Computed values

Compound & Symmetry & Case & experiment & Functional & Remark & Result \\
\hline
tetragonal ordered Mg₀.₅Zn₀.₅Te & P-4m2, no. 115 & - & - & PET-OMAD-S (machine-learned potential) & - & volume 31 Å³/atom \\
hexagonal HfTaC₂ & P-6m2, no. 187 & - & - & MACE-MPA-0 (machine-learned potential) & - & bulk modulus 255 GPa \\
tetragonal NbCo₂Cu & P4/mmm, no. 123 & - & - & PW91 & - & density of states within about 0.2 eV of the Fermi level 0.647 states/eV per atom; mean Fermi velocity 1.756 10⁵ m/s \\
tetragonal VZrCSi & P4/mmm, no. 123 & - & - & MACE-MPA-0 (machine-learned potential) & - & shear modulus (Hill average) 64.35 GPa; Young's modulus (Hill average) 164.5 GPa; elastic constant C11 265.3 GPa; elastic constant C12 159.8 GPa; elastic constant C13 29.42 GPa; elastic constant C33 199.7 GPa \\
trigonal WMoC & P3m1, no. 156 & - & - & PET-OMat-S (machine-learned potential) & - & bulk modulus 279 GPa \\
hcp zinc & P6₃/mmc, no. 194 & +1.2% axial strain in the [11-20] direction & - & DFT (PBE) & - & density of states within about 0.2 eV of the Fermi level 0.208 states/eV per atom; mean Fermi velocity 13.33 10⁵ m/s \\
rock-salt scandium mononitride & Fm-3m, no. 225 & biaxial ε_∥ = +1.5%, (001) plane & unstrained ScN (cubic, Fm-3m): density = 4.21 g/cm³ (theoretical (fully dense) density) & DFT (PBEsol) & - & density 4.299 g/cm³; mean distance to the nearest neighbour 2.217 Å; shortest distance from N to its first shell of neighbours 2.217 Å; longest distance from N to its first shell of neighbours 2.267 Å; strain normal to the (001) plane -0.726 % \\
cristobalite-type boron arsenate & - & - & density = 3.642 g/cm³ (tetragonal, calculated from X-ray cell), a = 4.458, c = 6.796 Å & DFT (PBEsol) & - & density 3.569 g/cm³; mean distance to the nearest neighbour 1.515 Å; lattice constant a 4.522 Å; lattice constant c 6.814 Å; mean distance from the As site to its 4 nearest neighbours 1.721 Å \\
tetragonal ordered Sc₀.₅In₀.₅N & P-4m2, no. 115 & - & - & DFT (PBE) & - & volume 15 Å³/atom \\
rhombohedral KAsF₆ (potassium hexafluoroarsenate) & R-3m, no. 166 & - & - & HSE06@PBE & - & calculated band gap 7.5 eV \\
tetragonal ordered In₀.₇₅Al₀.₂₅P & P-4m2, no. 115 & - & - & PET-OMAD-S (machine-learned potential) & - & bulk modulus 70 GPa \\
InB3N4 & P-43m & - & - & MACE-MPA-0 (machine-learned potential) & - & bulk modulus 230 GPa \\
tetragonal ordered Ge₀.₅Si₀.₅C & P-4m2, no. 115 & - & - & PBEsol on HSE06 bands + SOC & doubtful & hole mobility at 300 K (along c) 375.4 cm²/(V s); hole mobility at 300 K (in the strained plane, on average) 379.7 cm²/(V s); hole mobility at 300 K (normal to the strained plane) 384.0 cm²/(V s) \\
Zr2HfCN2 & I4/mmm & on the lattice of Ti2HfCN2 & - & DFT (r2SCAN) & - & density of states within about 0.2 eV of the Fermi level 0.222 states/eV per atom; Drude plasma energy (mean over directions) 7.555 eV; Drude plasma energy (in the basal plane) 7.841 eV; Drude plasma energy (along c) 6.947 eV; resistivity times mean free path, ρλ (mean over directions) 9.012 10⁻¹⁶ Ω m²; resistivity times mean free path, ρλ (in the basal plane) 8.479 10⁻¹⁶ Ω m² \\
trigonal MgGeN₂ (magnesium germanium nitride) & P3m1, no. 156 & biaxial ε_∥ = +1.5%, (0001) plane & MgGeN2 (Pna21): band gap = 4.28 eV (film, optical transmittance) & hybrid DFT (HSE06) & - & calculated band gap 1.2 eV \\
tetragonal TiWPtCu & P4mm, no. 99 & - & - & PET-OMAD-S (machine-learned potential) & doubtful: the cell is unstable against strain in DFT & bulk modulus 212 GPa \\
tetragonal Ga₃As₂Sb & I-4m2, no. 119 & - & - & hybrid DFT (HSE06) & - & calculated band gap 0.9 eV \\
rhombohedral GeC (germanium carbide) & R-3m, no. 166 & +1.2% axial strain in the [0001] direction & - & PBEsol on HSE06 bands + SOC & doubtful & electron mobility at 300 K (mean over directions) 474.3 cm²/(V s); electron mobility at 300 K (along the stress) 632.4 cm²/(V s); hole mobility at 300 K (mean over directions) 532.3 cm²/(V s); hole mobility at 300 K (along the stress) 98.99 cm²/(V s); hole mobility at 300 K (across the stress, on average) 749.0 cm²/(V s) \\
Ga2AlNP2 & Imm2 & - & - & DFT (PBEsol) & - & electron effective mass 0.11 m_e \\
MgZnSe2 & P3m1 & -1% biaxial strain in the (0001) plane & - & SevenNet-l3i5 (machine-learned potential) & - & energy relative to the unstrained cell 1.369 meV/atom; mean in-plane stress, positive in tension -0.868 GPa \\
MgZn2O3 & I4/mmm & -2.25% uniaxial strain along [001], other dimensions held & - & DFT (PBEsol) & doubtful & hole mass (harmonic mean over directions) 1.082 m_e; uniaxial stress, positive in tension -7.296 GPa \\
hexagonal LaScO₃ (lanthanum scandate) & P-6m2, no. 187 & - & - & vdW-DF-C09 & - & lowest optical phonon at the zone centre (negative if imaginary) 114.4 cm⁻¹ \\
GaAlAs2 & P3m1 & at 8 GPa & - & DFT (PBEsol) & without LO-TO splitting & highest zone-center phonon 396 cm-1 \\
germanium(IV) sulfide-II & - & - & GeS2 (amorphous): optical gap = 3.15 eV & HSE06@PBE & - & calculated band gap 3.5 eV \\